Simulation summary

Task: estimate the DFT-LDA result for zirconium nitride (ZrN) in F-43m.
Answer: ρ 5.941 g/cm³, mean NN distance 2.122 Å, a-axis lattice constant 4.900 Å and minimum nearest-neighbour distance for Zr 2.122 Å
As measured, ZrN (Fm-3m) has a density of 7 g/cm³ (ceramic, true specific gravity).

Q: What does GGA-PBE give for SrBaHf2O6 in P4/mmm?
A: The volume per atom is 14 A^3/atom.

Q: What does HSE give for diamond (carbon) (+1.5% biaxial strain in the (001) plane)?
A: The calculated direct band gap is 6.600 eV.
In experiments on unstrained C (Fd-3m), the smallest direct gap is 7.3 eV (ultraviolet reflectance with Kramers-Kronig analysis).

Task: estimate the GGA-PBE result for SnSiO4 in F-43m.
Answer: incompressibility 97 GPa

Task: estimate the GW (G0W0@PBE) result for GeSi3 in R3m (+3% biaxial strain in the (0001) plane).
Answer: calculated Eg 0.9 eV

Q: What does GGA-PBEsol give for CdHgTe2 in P3m1 (+1% uniaxial strain along [11-20])?
A: The a-axis lattice constant is 4.586 Å, the unit cell dimension c is 7.511 Å, the ρ is 6.844 g/cm³, the mean NN distance is 2.814 Å, the shortest Te–X distance (X in the first shell) is 2.811 Å and the longest Te bond length in the first coordination shell is 2.825 Å.

Q: What does GGA-PBEsol give for manganese disulfide (MnS2) in Pnnm (+1.5% uniaxial strain along [100]) (remark: doubtful)?
A: The average DOS within approximately ±0.2 eV of the Fermi level is 0.268 states/eV per atom.

Task: estimate the DFT-LDA result for In4BSb5 in Cm.
Answer: calculated Eg 0.0 eV

Task: estimate the GGA-PBEsol result for LuTaO4 in P-4m2 (at 6 GPa).
Answer: a-axis lattice constant 3.502 Å, ρ 11.03 g/cm³, shortest O–X distance (X in the first shell) 2.011 Å and volumetric strain -2.795 %
As measured, LuTaO4 (phase not stated) at ambient pressure has a density of 9.75 g/cm³.

Q: What does GGA-PBE give for ZrMoS5 in I4mm (at 6 GPa)?
A: The volume per atom is 23 A^3/atom.

Task: estimate the MACE-MPA-0 (machine-learned potential) result for Hf2SnSiO8 in Cmm2.
Answer: wavenumber of the lowest-lying optical phonon at the Brillouin zone centre (negative if imaginary) 99.76 cm⁻¹

Task: estimate the GGA-PBEsol result for IrCo3GeSi3 in Pm.
Answer: volume per atom 12 A^3/atom

Task: estimate the PET-OMat-S (machine-learned potential) result for HfSiC2 in R3m.
Answer: formation energy 0.0 eV/atom

Q: What does GGA-PBEsol give for BaSrPt2As2 in P-3m1?
A: The formation energy is -1.0 eV/atom.

Q: What does PET-MAD-S 1.6 (machine-learned potential) give for an ultrathin sheet of AuGaSSe?
A: The mean in-plane stiffness (2D Young's modulus) is 9.88 N/m.

Task: estimate the GGA-PBEsol result for Hf2Nb2CrN5 in R3m (-4.5% biaxial strain in the (0001) plane).
Answer: volume per atom 10 A^3/atom